Simulation summary

Within PBE, Li4NiSi2Zn (P-3m1) is found to have a cell volume per atom of 14.8 A^3/atom.
Within PBE, CoPdSi4 (P4/mmm) is found to have a cell volume per atom of 14.4 A^3/atom.
Cr2P4PdRu (P-3m1) (biaxially strained by +2.4% in the (0001) plane) was studied in PBE, where its cell volume per atom equals 14.1 A^3/atom.
H6HfPb (C2/m) was studied in PET-MAD-S 1.6 (machine-learned potential), where its cell volume per atom equals 8.8 A^3/atom.
Ni3Au (Imm2) (+1.5% biaxial strain in the (010) plane) was studied in PBEsol, where its cell volume per atom equals 12.4 A^3/atom.
Within PBE+D3(BJ), BiSbTe3 (P21/m) is found to have a cell volume per atom of 32.6 A^3/atom.
Within MACE-MPA-0 (machine-learned potential), La4O9Y2 (C2/m) (P = 15 GPa) is found to have a cell volume per atom of 14.1 A^3/atom.
Within PBEsol, TiWB3 (Cmcm) is found to have a cell volume per atom of 9.2 A^3/atom.
Within PBE, ordered Ru2Si0.5Ge0.5 (P-6m2) is found to have a cell volume per atom of 13.8 A^3/atom.
Within PET-OMAD-S (machine-learned potential), CPbTi2 MAX phase is found to have a cell volume per atom of 15.2 A^3/atom.
Within PBEsol, O6SnSr2Ta (P4/mmm) is found to have a cell volume per atom of 13.6 A^3/atom.
Within PET-OMat-S (machine-learned potential), In3N2Sb (Imm2) is found to have a cell volume per atom of 21.0 A^3/atom.
Within r²SCAN, D019 V3Sn (P63/mmc) is found to have a cell volume per atom of 15.4 A^3/atom. As measured, V3Sn (P63/mmc) has a volume of 15.99 Å³/atom (diffraction).
Within PBE, PbS2Sn (Pmm2) is found to have a cell volume per atom of 26.4 A^3/atom.
Within PBEsol, wurtzite gallium(III) phosphide (uniaxial strain ε = +1.5% along [1-100]) is found to have a cell volume per atom of 20.2 A^3/atom. Measurements on unstrained GaP (F-43m) find a volume of 20.24 Å³/atom (diffraction).
Co2GeZn (Fm-3m) was studied in PBE, where its cell volume per atom equals 11.8 A^3/atom.
Within PBEsol, Cd3ZnSe4 (P-43m) is found to have a cell volume per atom of 26.7 A^3/atom.
GeSi2 (P3m1) was studied in BLYP, where its cell volume per atom equals 23.0 A^3/atom.
Within r²SCAN, KLaRu2O6 (Amm2) is found to have a cell volume per atom of 12.2 A^3/atom.
Mo3NbSe8 (Pmm2) (uniaxial strain ε = +3% along [001]) was studied in r2SCAN+D3(BJ), where its cell volume per atom equals 21.1 A^3/atom.
Within revPBE, ilmenite-type MnO3Sn is found to have a cell volume per atom of 12.8 A^3/atom. As measured, it has a volume of 12.02 Å³/atom (diffraction).
Within PBEsol, Cd2Li2NP (R3m) is found to have a cell volume per atom of 15.4 A^3/atom.
zincblende aluminum antimonide (biaxially strained by +3% in the (001) plane) was studied in r²SCAN, where its cell volume per atom equals 30.3 A^3/atom. In experiments on unstrained AlSb (F-43m), the volume is 28.86 Å³/atom (diffraction).
Within PET-OMAD-S (machine-learned potential), Mg3Ru2 (P4132) (biaxially strained by +0.5% in the (001) plane) is found to have a cell volume per atom of 16.4 A^3/atom. Experiment gives unstrained Mg3Ru2 (P4132) a volume of 16.63 Å³/atom (diffraction).